Calculations on monoclinic MgWO4 with r²SCAN0 yield a ΔHf of -2.61 eV atom⁻¹. Measurements on MgWO4 (P2/c) find a formation enthalpy of -2.6206 eV/atom (298 K). Calculations on tetragonal Mn2Sb (P4/nmm) with r²SCAN yield an atomic volume of 18.9 Å³ per atom. As measured, it has a volume of 18.17 Å³/atom (diffraction). Calculations on yellow-phase CsSnI3 with MS2 yield a ΔHf of -1.00 eV atom⁻¹. Calculations on C14 Laves phase NbFe2 (P63/mmc) with revTPSS yield a ΔHf of -0.14 eV atom⁻¹. Experiment gives NbFe2 (P63/mmc) a formation enthalpy of -14.7 kcal/mol (298 K). With AM05, we obtain for Sr4V2O4(Se2O5)(SeO3)4 (Fdd2) a calculated direct band gap of 2.73 eV. Experiment gives Sr4V2O4(Se2O5)(SeO3)4 (Fdd2) a band gap of 2.66 eV (powder, UV-vis diffuse reflectance). With revPBE+D3, we obtain for Cr2GeC MAX phase a ΔHf of -0.15 eV atom⁻¹. Calculations on Zn2MoO4(SeO3) (P21) with optB86b-vdW yield an atomic volume of 13.9 Å³ per atom. Experiment gives it a volume of 13.87 Å³/atom (293 K, diffraction). Calculations on CdI2-type FeI2 with optB88-vdW (remark: in its own antiferromagnetic order) yield a net magnetic moment μ of 0.00 μ_B/atom. Calculations on A15 Nb3Al with BLYP yield a lattice constant a of 5.259 Å. In experiments on it, a = 5.187 Å (experimental column of Table I). Calculations on YbTe (Fm-3m) with revPBE+D3 (remark: the same as without the splitting, since it is a metal in revPBE+D3) yield a NAC-corrected ω_max at Γ of 131 cm⁻¹. In experiments on YbTe (Fm-3m), the zone-centre LO phonon is 145 cm⁻¹ (IR). Calculations on rhombohedral CsGeCl3 (R3m) with HSE06 yield a ΔHf of -1.41 eV atom⁻¹. Calculations on B2 TiNi (Pm-3m) with r²SCAN0 yield a lattice constant a of 3.026 Å. Experiment gives it a = 3.01 Å (A2, probably ordered as B2 type).